{"formula": "rhombohedral Bi1 Cu1 F4", "sg": "R-3m, No. 166", "xc": "PBEsol0", "calculated VBM–CBM gap [eV]": 3.43}
{"formula": "orthorhombic Cl4 Mn1 Na2", "sg": "Pbam, No. 55", "case": "spins ferromagnetic", "xc": "DFT-r2SCAN", "largest on-site spin moment [Bohr magnetons]": 4.542}
{"formula": "trigonal Hf2 Mo1 S8 Sn1", "sg": "P3m1, No. 156", "xc": "PBE+D3(BJ)", "formation enthalpy [eV per atom]": -1.10}
{"formula": "orthorhombic Hf1 Si4 Zr3", "sg": "Pmm2, No. 25", "xc": "DFT-PBEsol", "formation enthalpy [eV per atom]": -0.63}
{"formula": "WTiC", "sg": "R3m", "case": "on the lattice of ZrTiC", "xc": "DFT-PBE", "calculated VBM–CBM gap [eV]": 0.00}
{"formula": "rocksalt scandium monocarbide", "xc": "DFT-PBEsol", "density [g/cm3]": 3.793, "average nearest-neighbor distance ⟨d_NN⟩ [Å]": 2.319, "a-axis lattice constant [Å]": 4.638, "average distance from the Sc site to its 6 nearest neighbors [Å]": 2.319, "measured": "density = 3.59 g/cm³"}
{"formula": "trigonal As1 In3 N2", "sg": "P3m1, No. 156", "xc": "DFT-PBE", "DOS within ~0.2 eV of E_F [states/eV per atom]": 0.166}
{"formula": "thiospinel CuIr2S4", "case": "-1.5% biaxial strain in the (001) plane", "xc": "DFT-PBE", "average volume per atom [Å^3/atom]": 17.2, "measured": "unstrained CuIr2S4 (Fd-3m): volume = 17.05 Å³/atom (295 K, diffraction)"}
{"formula": "cubic Hf3N4", "sg": "I-43d", "xc": "WC", "electron effective mass [mₑ]": 0.34}
{"formula": "monoclinic Cr3 N8 Nb2 Ti3", "sg": "Pm, No. 6", "xc": "DFT-r2SCAN", "remark": "doubtful: it includes the strain energy of another functional's geometry", "formation enthalpy [eV per atom]": -1.28}
{"formula": "tetragonal nickel monoaluminide (NiAl)", "sg": "P4/mmm, No. 123", "case": "on the lattice of TiAl", "xc": "DFT-PBE", "DOS within ~0.2 eV of E_F [states/eV per atom]": 0.661, "avg. Fermi velocity v_F [10⁵ m/s]": 4.566, "largest on-site spin moment [Bohr magnetons]": 0.000}
{"formula": "SnGeO4", "sg": "P-3m1", "case": "+1% biaxial strain in the (0001) plane", "xc": "rVV10", "E(ε) − E(0) [meV/atom]": 2.609, "mean in-plane normal stress in the tension-positive convention [GPa]": 3.464}
{"formula": "Al2CO", "sg": "P-6m2", "case": "at 9 GPa", "xc": "DFT-PBEsol", "lowest optical phonon frequency at Γ (imaginary shown as negative) [1/cm]": 310.9, "mean high-frequency relative permittivity": 5.168, "long-wavelength index of refraction (isotropic average)": 2.273, "optical birefringence (extraordinary minus ordinary)": 0.085, "measured": "Al2CO (hexagonal, P63mc) at ambient pressure: refractive index = 2.16 (at 589 nm, along c)"}
{"formula": "PbAs2S4", "sg": "Pnma", "xc": "DFT-PBEsol", "calculated minimum direct band gap [eV]": 0.889}
{"formula": "AlBN2", "sg": "R3m", "xc": "MACE-MPA-0 (machine-learned potential)", "average volume per atom [Å^3/atom]": 8.3}
{"formula": "trigonal In3 N2 P1", "sg": "P3m1, No. 156", "xc": "LAK", "DOS within ~0.4 eV of E_F [states/eV per atom]": 0.058}